DFT results

At the MACE-MPA-0 (machine-learned potential) level, SnSi6C7 (space group R3m) (under biaxial strain of -1% in the (11-20) plane) shows a V/N of 11.1 Å³/atom.
At the PBEsol level, GdLaRu4Si4 (space group Cmmm) (under biaxial strain of -0.5% in the (010) plane) shows a V/N of 16.8 Å³/atom.
At the PBEsol level, LaIr2Si2 (space group P4/nmm) (uniaxial strain ∥ [001]: -1%) shows a V/N of 17.2 Å³/atom. In experiments on unstrained LaIr2Si2 (I4/mmm), the volume is 17.18 Å³/atom (diffraction).
At the MACE-MPA-0 (machine-learned potential) level, MgIr6Ga6 (space group P6/mmm) shows a V/N of 16.1 Å³/atom.
At the PBEsol level, NiCu (space group P-6m2) (remark: doubtful) shows a V/N of 10.8 Å³/atom.
According to PET-MAD-S 1.6 (machine-learned potential), In2AsP (space group P21/m) has a V/N of 27.3 Å³/atom.
At the rev-vdW-DF2 level, ScGe2SbTe5 (space group P3m1) (-1% biaxial strain in the (0001) plane) shows a V/N of 28.8 Å³/atom.
According to EAM (force field), β-cobalt aluminide has a V/N of 13.1 Å³/atom.
At the PBE+D3 level, SnSSe (space group P2/m) (uniaxial strain ∥ [001]: +3%) shows a V/N of 25.3 Å³/atom.
According to MACE-MPA-0 (machine-learned potential), AlV (space group P-6m2) (under biaxial strain of +0.75% in the (0001) plane) has a V/N of 14.8 Å³/atom.
At the PBE level, PdNiSi2 (space group P21/m) (under biaxial strain of +2% in the (001) plane) shows a V/N of 13.9 Å³/atom.
At the PBEsol level, MnZn5Te6 (space group P3m1) shows a V/N of 29.1 Å³/atom.
At the r2SCAN level, Ti2Mo2Ge3Si5 (space group Amm2) shows a V/N of 14.3 Å³/atom.
At the r2SCAN level, NaAgO (space group I4/mmm) shows a V/N of 17.0 Å³/atom. As measured, it has a volume of 17.43 Å³/atom (diffraction).
At the PET-OMat-S+D3(BJ) (machine-learned potential) level, BiSbNb2Cl16 (space group C2) (uniaxial strain ∥ [010]: +2%) shows a V/N of 29.1 Å³/atom.
According to r2SCAN, zinc blende cadmium telluride (space group F-43m) has a V/N of 35.2 Å³/atom. As measured, it has a volume of 34.01 Å³/atom (diffraction).
According to SevenNet-0+D3(BJ) (machine-learned potential), KLaSn2O6 (space group P4/mmm) has a V/N of 13.6 Å³/atom.
At the PET-OMAD-S (machine-learned potential) level, Ge3Si3N8 (space group Imm2) (uniaxial strain ∥ [100]: +1.5%) shows a V/N of 9.2 Å³/atom.
At the r²SCAN+rVV10 level, cubic HfO2 (space group Fm-3m) shows a V/N of 10.6 Å³/atom. When HfO2 (Fm-3m) is measured, the volume is 11.15 Å³/atom (diffraction).
At the PBEsol level, SbAlP2 (space group R3m) shows a V/N of 25.3 Å³/atom.
According to r2SCAN, Hf2ZrTiO8 (space group C222) has a V/N of 13.4 Å³/atom.
At the PET-OMAD-S (machine-learned potential) level, ZrMoP2 (space group Imm2) (uniaxial strain ∥ [001]: +1%) shows a V/N of 16.0 Å³/atom.
At the PBEsol level, PtAgCuAl (space group Pmmm) shows a V/N of 14.2 Å³/atom.
At the MACE-MPA-0 (machine-learned potential) level, In5GaSb6 (space group C2/m) (at 2 gigapascals) shows a V/N of 26.8 Å³/atom.